Computed values

According to hybrid DFT (HSE06), ScVO4 (space group P-1) has a calculated bandgap energy of 3.78 eV. Experiment gives ScVO4 (I41/amd) an optical gap of 3.49 eV (77 K, lowest band of the luminescence excitation spectrum). According to hybrid DFT (HSE06), Li4Ba2CaSi2N6 (space group C2/m, #12) has a calculated bandgap energy of 2.95 eV. At the DFT (r2SCAN) level, CsZr9O6N6 (space group P-62m, #189) shows a calculated bandgap energy of 0.00 eV. According to r2SCAN+rVV10, CsTi2Nb4Sb6 (space group C2/m, #12) has a calculated bandgap energy of 0.00 eV. At the DFT (r2SCAN) level, Tl2WO6 (space group P321, #150) shows a calculated bandgap energy of 1.54 eV. At the hybrid DFT (HSE06) level, K3SiF7 (space group P4/mbm) shows a calculated bandgap energy of 8.43 eV. At the hybrid DFT (HSE06) level, MgTa2O6 (space group Pbcn, #60) shows a calculated bandgap energy of 4.90 eV. In experiments on MgTa2O6 (P42/mnm), the band gap is 4.28 eV (absorption edge in optical transmission). At the hybrid DFT (HSE06) level, BaBi2S4 (space group Pnma, #62) shows a calculated bandgap energy of 2.09 eV. At the hybrid DFT (HSE06) level, ZnGaON (space group Pmn21) shows a calculated bandgap energy of 2.72 eV. At the hybrid DFT (HSE06) level, GdLu7Mo12O48 (space group P1, #1) shows a calculated bandgap energy of 5.47 eV. At the DFT (r2SCAN) level, Sc5Ta2N8 (space group Immm, #71) shows a calculated bandgap energy of 0.00 eV. According to DFT (r2SCAN), Ba2Sr3O(O2)4 (space group C2, #5) has a calculated bandgap energy of 3.30 eV. At the hybrid DFT (HSE06) level, CuAlTe2 (space group Pmc2_1, #26) shows a calculated bandgap energy of 1.75 eV. As measured, CuAlTe2 (I-42d) has a band gap of 2.06 eV. At the hybrid DFT (HSE06) level, SrSi (space group P2_1/c, #14) shows a calculated bandgap energy of 0.62 eV. According to hybrid DFT (HSE06), AcAlO3 (space group Pm-3m, #221) has a calculated bandgap energy of 5.59 eV. According to hybrid DFT (HSE06), CuHf3V8O24 (space group P-1, #2) has a calculated bandgap energy of 2.43 eV. According to hybrid DFT (HSE06), Nd8PaO4(AsO4)7 (space group P1) (remark: 4f levels left out) has a calculated bandgap energy of 5.19 eV. According to HSE06 with spin-orbit coupling, NaPb2BiSe2S2 (space group R-3m) has a calculated bandgap energy of 0.64 eV. At the hybrid DFT (HSE06) level, Ca3SnGe2(BO3)6 (space group P-1, #2) shows a calculated bandgap energy of 6.40 eV. At the r2SCAN+rVV10 level, Ge2Se3S (space group C2, #5) shows a calculated bandgap energy of 1.90 eV. At the DD-RSH-CAM with r2SCAN's spin-orbit coupling level, Cs6Pb5InBr18 (space group P-1) shows a calculated bandgap energy of 1.70 eV. According to B3LYP, Sn12Ge12O47S (space group Amm2) has a calculated bandgap energy of 1.98 eV. According to hybrid DFT (HSE06), ZnAl6SiP8 (space group P3m1, #156) has a calculated bandgap energy of 1.57 eV. According to hybrid DFT (HSE06), BiCuPtS3 (space group P2_12_12_1, #19) has a calculated bandgap energy of 1.44 eV.